Mg substituting for Si (6-fold site) in γ-Si3N4 in Fd-3m (16.7% Mg) was studied in DFT-PBEsol (remark: doubtful: the moment doesn't fit the electron count, so bands are partly filled on this k-mesh), where its computed maximum gap around the Fermi energy equals 2.150 eV and its computed energy gap between occupied and unoccupied states equals 0.000 eV. Measurements on undoped Si3N4 (c (cubic), Fd-3m) find a band gap of 4.8 eV.
The Pd<sub>Ta</sub> defect in double perovskite TaAlSr<sub>2</sub>O<sub>6</sub> (1 in 4) was studied in DD-PBE0, where its computed maximum gap around the Fermi energy equals 3.091 eV, its computed energy gap between occupied and unoccupied states equals 0.000 eV, its total spin magnetic moment of the cell equals 1 μ_B and its maximum atom-resolved spin moment equals 0.087 μ_B.
Pb<sub>3</sub>O<sub>4</sub> in No. 55 was studied in DFT (LDA), where its computed maximum gap around the Fermi energy equals 1.021 eV and its computed energy gap between occupied and unoccupied states equals 1.021 eV. Experiment gives Pb3O4 (red lead, P42/mbc) a band gap of 2.14 eV.
Within DFT-HSE06, the neutral Cd<sub>i</sub> defect in ordered Cd<sub>0.75</sub>Hg<sub>0.25</sub>Se<sub>0.75</sub>Te<sub>0.25</sub> in No. 156 (32-atom cell) is found to have a computed maximum gap around the Fermi energy of 0.461 eV and a computed energy gap between occupied and unoccupied states of 0.461 eV.
SrBi2SnO6 in R3 was studied in DD-RSH-CAM, where its computed maximum gap around the Fermi energy equals 4.646 eV and its computed energy gap between occupied and unoccupied states equals 4.646 eV.
thortveitite-type Sc<sub>2</sub>Ge<sub>2</sub>O<sub>7</sub> in No. 12 was studied in r2SCANh, where its computed maximum gap around the Fermi energy equals 6.099 eV and its computed energy gap between occupied and unoccupied states equals 6.099 eV.
The neutral V<sub>Ir</sub> defect in IrRb<sub>4</sub>O<sub>4</sub> in No. 12 (36-atom cell) was studied in DFT (LDA) (remark: doubtful: the moment doesn't fit the electron count, so bands are partly filled on this k-mesh), where its computed maximum gap around the Fermi energy equals 0.214 eV and its computed energy gap between occupied and unoccupied states equals 0.000 eV.
Within PBEsol+D3, ordered Mg<sub>0.25</sub>Cd<sub>0.5</sub>Hg<sub>0.25</sub>S in No. 6 is found to have a computed maximum gap around the Fermi energy of 1.165 eV and a computed energy gap between occupied and unoccupied states of 1.165 eV.
The neutral Vac<sub>O</sub> defect (site 3 of 3) in AgV<sub>2</sub>O<sub>6</sub> in No. 2 (36-atom cell) was studied in DFT-r2SCAN, where its computed maximum gap around the Fermi energy equals 1.011 eV and its computed energy gap between occupied and unoccupied states equals 0.000 eV.
The Ge<sub>Ga</sub> defect (next to 4 As) in ordered In<sub>0.6</sub>Ga<sub>0.4</sub>P<sub>0.4</sub>As<sub>0.6</sub> in No. 44 (1 in 6) was studied in DFT-HSE06, where its computed maximum gap around the Fermi energy equals 0.645 eV and its computed energy gap between occupied and unoccupied states equals 0.000 eV.
Within HSEsol, Na substituting for Si in SiO2 in P6322 (1 in 12) (remark: doubtful: the cell's symmetry or starting geometry may have kept it from a lower structure) is found to have a computed maximum gap around the Fermi energy of 4.527 eV and a computed energy gap between occupied and unoccupied states of 0.766 eV. Experimentally, undoped SiO2 (phase not stated) has a band gap of 9.0 eV (indirect).
Within r2SCAN+SOC, the Si<sub>Mg</sub> defect in zinc-blende MgSe in No. 216 (12.5% Si) is found to have a computed maximum gap around the Fermi energy of 1.023 eV and a computed energy gap between occupied and unoccupied states of 1.023 eV. In the lab, undoped MgSe (zinc blende, F-43m) shows a band gap of 4.05 eV (300 K).
Within SCAN+rVV10, the Bi<sub>Cu</sub> defect in orthorhombic CuGeO<sub>3</sub> in No. 51 (1 in 6) (remark: not the ground state) is found to have a computed maximum gap around the Fermi energy of 0.947 eV and a computed energy gap between occupied and unoccupied states of 0.000 eV. Experiment gives undoped CuGeO3 (Pmma) an optical gap of 3.5 eV (roughly, at an unstated temperature, from the absorption edge).
AgKO<sub>2</sub> in No. 47 was studied in DFT-HSE06, where its computed maximum gap around the Fermi energy equals 2.255 eV and its computed energy gap between occupied and unoccupied states equals 2.255 eV.
The neutral Cd<sub>i</sub> defect in HgCd<sub>5</sub>S<sub>3</sub>Se<sub>3</sub> in No. 156 (36-atom cell) was studied in TPSS, where its computed maximum gap around the Fermi energy equals 0.738 eV and its computed energy gap between occupied and unoccupied states equals 0.738 eV.
A neutral Cl vacancy in Cs2SnCl2I2 in I4/mmm (35-atom cell) was studied in DD-PBE0, where its computed maximum gap around the Fermi energy equals 1.396 eV, its computed energy gap between occupied and unoccupied states equals 1.396 eV, its total spin magnetic moment of the cell equals 1 μ_B and its maximum atom-resolved spin moment equals 0.176 μ_B. Measurements on undoped Cs2SnCl2I2 (I4/mmm) find an optical gap of 2.62 eV (powder, diffuse reflectance).
The neutral Ga<sub>Al</sub> defect (site 1 of 2) in Al<sub>2</sub>Ga<sub>2</sub>B<sub>3</sub>P<sub>7</sub> in No. 8 (42-atom cell) was studied in PBE0, where its computed maximum gap around the Fermi energy equals 2.071 eV and its computed energy gap between occupied and unoccupied states equals 2.071 eV.
Within DFT-PBEsol, ordered InTe<sub>0.25</sub>S<sub>0.75</sub> in No. 6 is found to have a computed maximum gap around the Fermi energy of 0.439 eV and a computed energy gap between occupied and unoccupied states of 0.439 eV.
Within DFT-r2SCAN, the Bi<sub>Te</sub> defect in γ-TeO<sub>2</sub> in No. 19 (1 in 8) is found to have a computed maximum gap around the Fermi energy of 3.334 eV and a computed energy gap between occupied and unoccupied states of 0.000 eV. In experiments on undoped TeO2 (P41212), the band gap is 3.58 eV (powder, 295 K, diffuse reflectance).
Within DFT-HSE06, the Cd<sub>Hg</sub> defect (site 1 of 2) in AlHg<sub>2</sub>CuSe<sub>4</sub> in No. 82 (1 in 8) is found to have a computed maximum gap around the Fermi energy of 0.941 eV and a computed energy gap between occupied and unoccupied states of 0.941 eV.
The Zn<sub>Ga</sub> defect (site 3 of 4) in ordered In<sub>0.2</sub>Ga<sub>0.8</sub>P<sub>0.8</sub>As<sub>0.2</sub> in No. 8 (1 in 12) was studied in DFT-PBEsol, where its computed maximum gap around the Fermi energy equals 1.167 eV and its computed energy gap between occupied and unoccupied states equals 0.000 eV.
The P<sub>O</sub> defect in ScOF in No. 62 (1 in 16) was studied in r2SCAN0 (remark: doubtful), where its computed maximum gap around the Fermi energy equals 2.887 eV.
Zr<sub>3</sub>La<sub>4</sub>O<sub>12</sub> in No. 148 was studied in DFT-HSE06, where its computed maximum gap around the Fermi energy equals 5.550 eV and its computed energy gap between occupied and unoccupied states equals 5.550 eV.
Within DFT-HSE06, SnCsTe<sub>2</sub>S in No. 2 is found to have a computed maximum gap around the Fermi energy of 1.460 eV and a computed energy gap between occupied and unoccupied states of 1.460 eV.